Within PET-OMat-S (machine-learned potential), AlFe2Si [Fm-3m] is found to have a mean atomic volume of 11.0 Å³/atom.

Within r2SCAN+D3(BJ), C6H8N10O10 [P-1] (at 1.5 GPa) is found to have a mean atomic volume of 9.2 Å³/atom. Experimentally, C6H8N10O10 (P-1) at ambient pressure has a volume of 10.11 Å³/atom (173 K, diffraction).

chalcopyrite AgAlS2 was studied in MS0, where its mean atomic volume equals 21.3 Å³/atom. Experiment gives it a volume of 20.80 Å³/atom (diffraction).

SnPbSeTe [R3m] was studied in r2SCAN+rVV10, where its mean atomic volume equals 30.3 Å³/atom.

cubic perovskite KTaO3 was studied in PET-OMat-S (machine-learned potential), where its mean atomic volume equals 13.1 Å³/atom. Experimentally, it has a volume of 12.69 Å³/atom (298 K, diffraction).

CoNiSe3 [R-3] was studied in DFT-PBEsol, where its mean atomic volume equals 16.3 Å³/atom.

Within PET-OMat-S (machine-learned potential), CsMnC3N3 [Fm-3m] is found to have a mean atomic volume of 16.1 Å³/atom.

Within rev-vdW-DF2, dimorphite (As4S3) is found to have a mean atomic volume of 25.7 Å³/atom. Experiment gives it a volume of 26.08 Å³/atom (diffraction).

Bi2Sb2Se3 [R-3m] was studied in vdW-DF3-opt2, where its mean atomic volume equals 29.5 Å³/atom.

Within DFT (LDA), α-CF4 [C2/c] (pressure: 6 GPa) is found to have a mean atomic volume of 9.1 Å³/atom. Experiment gives CF4 (C2/c) at ambient pressure a volume of 13.32 Å³/atom (diffraction).

Within MACE-MPA-0 (machine-learned potential), Fe3Co4Si [Cmmm] is found to have a mean atomic volume of 11.3 Å³/atom.

Mg3BN3 [P4/mmm] (biaxially strained by -0.75% in the (100) plane) was studied in DFT-r2SCAN, where its mean atomic volume equals 10.5 Å³/atom. When unstrained Mg3BN3 (P63/mmc) is measured, the volume is 12.46 Å³/atom (diffraction).